lanthanum lutetium oxide in No. 164 was studied in PBEsol, where its E_form equals -3.50 eV atom⁻¹.

Within LDA, ZnK4CSe in No. 160 (-1% equibiaxial strain in (0001)) is found to have an energy relative to the unstrained structure of 0.817 meV per atom and a ⟨σ∥⟩ (tension positive) of -0.485 GPa.

CdPbTe2 in No. 166 was studied in r2SCAN, where its volume equals 31.4 Å³/atom.

Within PBEsol, NbCoSn in F-43m (+1.5% biaxial strain in the (001) plane) is found to have a lowest zone-centre optic mode frequency (negative when imaginary) of 197.5 cm-1.

ordered Ge0.25Si0.75 in No. 115 (-1.5% equibiaxial strain in (100)) was studied in PBEsol, where its volume equals 20.3 Å³/atom.

Within PW91, a 2D form of Hf6S10TeSe (strained +3% along both in-plane axes) is found to have an ionization energy of 6.17 eV.

Within PBEsol, Sr2AlFeO6 in P4/mmm is found to have a DOS within ~0.2 eV of EF of 0.260 states/eV per atom, a DOS spin polarization near EF of -22.13 % and a maximum atom-resolved spin moment of 2.272 μB.

In2Sc5N7 in No. 12 was studied in PBEsol, where its average electron effective mass equals 0.38 m0.

Within RPBE, ordered InP0.5Sb0.5 in No. 156 (+1.5% axial strain in the [0001] direction) is found to have a theoretical band-gap energy of 0.00 eV.

Within LDA, ordered ZnS0.5Se0.5 in No. 156 is found to have a volume of 20.0 Å³/atom.

Within PBE, CoAuSi4 in R-3m is found to have a theoretical band-gap energy of 0.00 eV.

Within AM05, anti-CdCl2-type cesium oxide in No. 166 is found to have a volume of 35.7 Å³/atom. Experimentally, it has a volume of 33.10 Å³/atom (diffraction).

Within PBE+D3(BJ), ordered SnS0.5Se1.5 in No. 156 (+1% equibiaxial strain in (0001)) is found to have an energy relative to the unstrained structure of 1.795 meV per atom and a ⟨σ∥⟩ (tension positive) of 1.139 GPa.

α-tin in No. 227 was studied in PBE, where its shear modulus (VRH average) equals 20.62 GPa, its E_VRH equals 51.93 GPa, its elastic stiffness c11 equals 55.18 GPa, its elastic stiffness c12 equals 26.36 GPa, its elastic stiffness c44 equals 26.21 GPa and its isotropic Poisson ratio (VRH) equals 0.259. In experiments on Sn (Fd-3m), the C11 is 69 GPa (gray tin, 300 K), the C12 is 29 GPa (diamond) and the C44 is 32 GPa (inelastic neutron scattering data). In experiments on Sn (I41/amd), the Young's modulus is 49.9 GPa (cast) and the Poisson's ratio is 0.33 (293 K, annealed). In experiments on Sn (tetragonal, I41/amd), the shear modulus is 20.38 GPa (polycrystal).

ordered Sn0.25Ge0.25Si0.5O2 in No. 71 (pressurized to 9 GPa) was studied in PBEsol, where its lowest zone-centre optic mode frequency (negative when imaginary) equals 128.1 cm-1, its direction-averaged optical dielectric constant equals 3.886 and its long-wavelength index of refraction (isotropic average) equals 1.971.

zinc-blende cadmium selenide was studied in PET-MAD-S 1.6 (machine-learned potential), where its shear modulus (VRH average) equals 15.17 GPa, its E_VRH equals 41.17 GPa, its elastic stiffness c11 equals 59.84 GPa, its elastic stiffness c12 equals 42.15 GPa and its elastic stiffness c44 equals 21.76 GPa. Experiment gives CdSe (F-43m) a Young's modulus of 53 GPa (film, on GaSb (211)B substrate, nanoindentation). Experiment gives CdSe (P63mc) a shear modulus of 15.29 GPa (polycrystal, 295 K, from pulse-echo speeds of sound).

Within PET-OMat-S (machine-learned potential), CoCrMn2 in No. 25 is found to have a bulk modulus of 228 GPa.

Within PBEsol, VSi in No. 65 (remark: without LO-TO splitting) is found to have a maximum zone-center phonon frequency (no LO-TO splitting) of 429 cm-1.

Within PBE, Ba2Ru2N3F3 in Fmm2 is found to have a calculated density of 4.888 g/cm^3, an average nearest-neighbor distance of 2.229 angstrom, a unit-cell edge length a of 7.758 angstrom, a b-axis length of 13.90 angstrom, a cell parameter along the c axis of 7.257 angstrom and a mean distance d_avg of the 2 nearest atoms from the Ba site of 2.790 angstrom.

Within PET-OMAD-S+D3(BJ) (machine-learned potential), AgInPCl in P3m1 (+1.5% biaxial strain in the (10-10) plane) is found to have an energy relative to the unstrained structure of 2.590 meV per atom and a ⟨σ∥⟩ (tension positive) of 1.148 GPa.

Within PET-OMAD-S (machine-learned potential), ordered Ga0.6Al0.4P0.4Sb0.6 in No. 160 is found to have an elastic stiffness c44 of 26.73 GPa.

Within PET-MAD-S 1.6 (machine-learned potential), ordered AlP0.4As0.4Sb0.2 in No. 44 is found to have a bulk modulus of 68 GPa.

Within LDA, ReNBr in No. 187 is found to have a DOS within ~0.2 eV of EF of 0.510 states/eV per atom.

Within PET-MAD-S 1.6 (machine-learned potential), AgBiPCl in Pmn21 (remark: doubtful: it relaxed to a cell whose proportions differ from the given one's by over 8%) is found to have a bulk modulus of 27 GPa.